Calculated properties

## GaInSb$_{2}$ (Cm, monoclinic)
MACE-MPA-0 (machine-learned potential) results
atomic volume: 26.5 Å3/atom

## Ti$_{2}$TaC$_{2}$Si (P-6m2, hexagonal)
r2SCAN results
atomic volume: 12.3 Å3/atom

## Cd3HgSe4 (P3m1)
PBEsol results
atomic volume: 28.5 Å3/atom

## Mg3CuO4 (Pm-3m)
PBEsol results
atomic volume: 9.3 Å3/atom

## CrNbCN (P3m1, trigonal)
PBEsol results
atomic volume: 9.5 Å3/atom

## MgSrS$_{2}$ (R-3m, rhombohedral)
PW91 results
atomic volume: 22.5 Å3/atom

## HfSi$_{2}$O$_{6}$ (C2, monoclinic)
r2SCAN results
atomic volume: 15.2 Å3/atom

## Ti2MoNbRu4 (Pmmm)
PET-MAD-S 1.6 (machine-learned potential) results
atomic volume: 14.9 Å3/atom

## MoCuKN$_{2}$ (P-4m2, tetragonal)
PBE results
atomic volume: 16.7 Å3/atom

## zeta-Nb$_{4}$C$_{3}$, -1% strain applied along the [11-20] axis
MEAM (force field) results
remark: doubtful: the cells may differ in a second way, such as a distortion that only some of them made, so their differences needn't come from the stated change
atomic volume: 12.9 Å3/atom

## rock-salt VC (Fm-3m, cubic)
PBEsol results
atomic volume: 8.7 Å3/atom
experiment: volume 9.14 Å³/atom (diffraction)

## AlGa$_{4}$InAs$_{6}$ (P3m1, trigonal)
PBEsol results
atomic volume: 23.6 Å3/atom